First-principles data

Q: What does DFT-r2SCAN give for tetragonal ordered Ba₀.₅Ca₁.₅Zn (P4mm, tetragonal)?
A: The lowest Γ-point phonon frequency excluding acoustic modes (imaginary reported as negative) is 41.04 1/cm.

Task: estimate the DFT-PBEsol result for AgAlGeSe3S (P1).
Answer: CBM effective mass 0.19 m_0

Q: What does MACE-MPA-0 (machine-learned potential) give for rhombohedral TiSn₃S₅Se₃ (R3m, rhombohedral)?
A: The elastic stiffness coefficient c44 is 15.73 GPa, the VRH Poisson's ratio is 0.253, the polycrystalline longitudinal sound velocity is 3.538 km/s, the S-wave velocity of the polycrystalline material is 2.036 km/s and the elastic-constant Debye temperature TD is 232.8 K.

Q: What does WC give for tetragonal MnNi₄ (I4/m, tetragonal)?
A: The average DOS within approximately ±0.4 eV of the Fermi level is 1.375 states/eV per atom, the spin polarization P close to the Fermi level is -16.69 % and the largest local magnetic moment (spin contribution) is 3.033 μB.
Experiment gives Ni0.8Mn0.2 (alloy) an ordered moment of 0.98 μB (for Mn, 96 K, in 20 kOe field, neutron diffuse scattering).

Task: estimate the HSEsol result for cubic KTaO₃ (Pm-3m, cubic).
Answer: volume per atom 12 Å³ per atom
Measurements on it find a volume of 12.69 Å³/atom (298 K, diffraction).

Q: What does rMGGAC give for orthorhombic AcAg₂BS₄ (I222, orthorhombic)?
A: The CBM effective mass is 0.56 m_0.

Q: What does optPBE-vdW give for GaTeI (P-1)?
A: The volume per atom is 38 Å³ per atom.

Q: What does DFT-HSE06 give for YNiInSi2 (I-4m2) (remark: without LO-TO splitting)?
A: The highest Γ-point phonon frequency is 470 1/cm.